- KBiHf2O6 (space group Amm2): r²SCAN electron band mass 1.14 mₑ
- manganese selenide (MnSe) (space group P3̄m1), (0001) in-plane biaxial strain of +2%, no out-of-plane cell relaxation: LDA (VWN) largest local magnetic moment (spin contribution) 3.961 μB
- chromium disulfide (CrS₂) (space group Fmm2): r2SCAN-L median energy of optical transitions 2.723 eV
- SrSiVSbO₈ (space group P3): PBEsol enthalpy of formation -2.24 eV per atom
- Al3BP4 (space group Amm2): SCAN (remark: doubtful: it includes the strain energy of another functional's geometry) enthalpy of formation -0.48 eV per atom
- Ba₅Zn₆ (space group P6̄m2): PBEsol c33 40.88 GPa, c44 11.06 GPa, VRH Poisson's ratio 0.325, isotropic aggregate V_P 2.641 km s⁻¹, isotropic aggregate V_S 1.345 km s⁻¹, θ_D^el 145.9 K
- Ru₄IrNiAl₆ (space group P4mm): HISS DOS near E_F (about ±0.4 eV) 0.325 states/eV per atom
- AgCu2GaS4 (space group Pmn21): LDA (VWN) DOS near E_F (about ±0.4 eV) 0.659 states/eV per atom
- Rb₂LaLuTe₄ (space group P2/m): PBEsol isotropic aggregate V_S 1.724 km s⁻¹, θ_D^el 170.8 K
- Y2O3 (space group R-3c): SevenNet-0 (machine-learned potential) structural energy difference relative to the Ia3̄ form 49.71 meV/atom
- CrRu₄ (space group I4/m): RPA@PBEsol (remark: doubtful: it includes the strain energy of another functional's geometry) enthalpy of formation 0.10 eV per atom
- TlNiAlF₆ (space group P312), (0001) biaxial strain, ε = +1.2%: mBJ electron band mass 6.21 mₑ
- AgIn₂F₇ (space group R3̄m): r²SCAN electron band mass 0.42 mₑ
- Sc2Si2O7 (space group P21/c): r²SCAN theoretical E_gap 5.20 eV
- TaNb₂C (space group Cmmm): PBEsol lowest zone-center optical phonon frequency (negative if imaginary) 118.0 cm⁻¹
- In₂AlN₃ (space group P3m1), uniaxial [0001] strain of +1.5%: HSE06@PBE theoretical E_gap 1.20 eV
- Cr₄GaTe₄Se₄ (space group F4̄3m): SevenNet-0 (machine-learned potential) isotropic aggregate V_P 3.194 km s⁻¹, isotropic aggregate V_S 1.551 km s⁻¹, θ_D^el 174.5 K
- V₂WO₈ (space group Cmm2), (001) in-plane biaxial strain of +1%, no out-of-plane cell relaxation: PBEsol theoretical E_g^dir 1.328 eV
- TlSe-type InGaTe₂: HSE12 theoretical E_g^dir 0.366 eV
- B20 manganese monosilicide (space group P2₁3): PBEsol c44 155.8 GPa, largest local magnetic moment (spin contribution) 0.947 μB, VRH Poisson's ratio 0.219, isotropic aggregate V_P 8.279 km s⁻¹, isotropic aggregate V_S 4.964 km s⁻¹, θ_D^el 731.5 K [experimental value: C44 = 121.5 GPa (cubic B20, single crystal, 300 K, resonant ultrasound spectroscopy), ordered moment = 0.4 μB (B20, for Mn, approximate, helical ordered state), Debye temperature = 660 K (single crystal, from elastic constants, from measured low-temperature elastic constants)]
- NbRu₂Mg (space group Fm3̄m): PET-OMat-S (machine-learned potential) enthalpy of formation -0.23 eV per atom
- Rb₃TeO₃F₃ (space group R3): GAM volume per atom 19.8 Å³/atom
- HfNbCSi (space group R3m): MACE-MPA-0 (machine-learned potential) isotropic shear modulus μ (Hill approximation) 65.84 GPa, VRH Young's modulus 173.7 GPa, c11 269.5 GPa, c12 110.0 GPa, c13 119.2 GPa, c33 209.9 GPa
- germanium carbide (GeC) (space group P6̄m2): GAM enthalpy of formation 1.78 eV per atom
- Nb₂NiAl₃ (space group P6₃/mmc), (101̄0) in-plane biaxial strain of +2.4%, no out-of-plane cell relaxation: r²SCAN mean distance to the closest neighbouring atom 2.620 Å, minimum first-shell distance around Ni 2.486 Å, longest Ni–neighbour distance in the first coordination sphere 2.502 Å
- ditellurium iodide (Te₂I) (space group C2/m): rev-vdW-DF2 bulk modulus B 19 GPa
- carbon disulfide (CS₂) (space group Pnma), at a pressure of 0.5 GPa: PBEsol+D3(BJ) theoretical E_gap 2.19 eV
- MgCoIrSn (space group F-43m): r²SCAN volume per atom 15.3 Å³/atom
- Nb₃VSe₁₀ (space group Pm): r²SCAN average distance from the Se site to its first coordination shell 2.485 Å
- AlNbRu₂Co₂ (space group Imm2): r2SCAN+rVV10 volume per atom 13.4 Å³/atom
- MgTiFe₄ (space group F4̄3m), uniaxial [111] strain of +0.5%: LDA strain energy E_s 0.276 meV/atom, uniaxial stress (tension positive) 1.417 GPa
- ScInSi₂O₇ (space group Imma): PBEsol orientationally averaged effective hole mass (harmonic average) 1.101 mₑ